Simulation summary

tetragonal Li2BaHfO4 (No. 121), on the lattice of Li2BaTiO4 | HSE | computed electronic band gap 5.60 eV
rhombohedral NaLi2MoF6 (No. 148), -3% uniaxial strain along [0001] | LC-ωPBE | computed electronic band gap 10.77 eV
monoclinic CsHS (No. 11) | HISS+SOC | computed electronic band gap 4.69 eV
monoclinic BaBiO3 (C2/m), +1% biaxial strain in the (001) plane | r²SCAN | computed electronic band gap 0.27 eV
K3RbCl4F4 (Amm2) | HSE | computed electronic band gap 4.37 eV
cubic WAl (No. 221) | AM05 | computed electronic band gap 0.00 eV
α-W | r²SCAN+SOC | computed electronic band gap 0.00 eV; vs expt.: band gap = 0 eV (a metal, no gap)
Cd3BeN2O (P4/mmm), on the lattice of Ca3BeN2O | AM05 | computed electronic band gap 0.00 eV
orthorhombic CoSi (No. 62), -0.5% uniaxial strain along [010] | HSE | computed electronic band gap 0.00 eV
Ti3Mo (Amm2) | SCAN | computed electronic band gap 0.00 eV
monoclinic Ca4Sn2TeSe5 (No. 12) | AK13 | computed electronic band gap 2.29 eV
2H-NbS2, +2.25% shear strain between [1-100] and [0001] | GFN1-xTB (tight binding) (remark: doubtful: it relaxed to a cell whose proportions differ from the given one's by over 8%) | computed electronic band gap 0.00 eV; vs expt.: unstrained NbS2 (P63/mmc): band gap = 0 eV (a metal, no gap)
AgInTe2O8 (C2/m) | HSE | computed electronic band gap 1.95 eV
orthorhombic RbKAuSb (No. 40) | N12-SX | computed electronic band gap 1.52 eV
hexagonal Zr2Zn (No. 194) | vdW-DF-cx | computed electronic band gap 0.00 eV
hexagonal YAgO2 (No. 194), at 8 GPa | SOGGA11-X | computed electronic band gap 6.07 eV
rhombohedral Mg2Cd3Se3Te2 (No. 160), -3.6% uniaxial strain along [0001], other dimensions held | HSE | computed electronic band gap 1.36 eV
tetragonal In2CdF4 (No. 139), +1.2% biaxial strain in the (001) plane | HSE | computed electronic band gap 1.23 eV
SnSi2 (I41/amd) | AM05 (remark: doubtful: the gap is so narrow that the bands may be crossed or inverted) | computed electronic band gap 0.04 eV
trigonal GaB2NAs2 (No. 156) | DFT-LDA (remark: doubtful: the gap is so narrow that the bands may be crossed or inverted) | computed electronic band gap 0.09 eV
tetragonal PtRuNi2Si2 (No. 99) | optB88-vdW | computed electronic band gap 0.00 eV
trigonal PdAg2F6 (No. 162) | vdW-DF3-opt1 | computed electronic band gap 0.85 eV
L12 LaPb3 (Pm-3m) | r²SCAN | computed electronic band gap 0.00 eV; vs expt.: band gap = 0 eV (a metal, no gap)
tetragonal Be2SnSiAs4 (No. 82) | HISS | computed electronic band gap 1.66 eV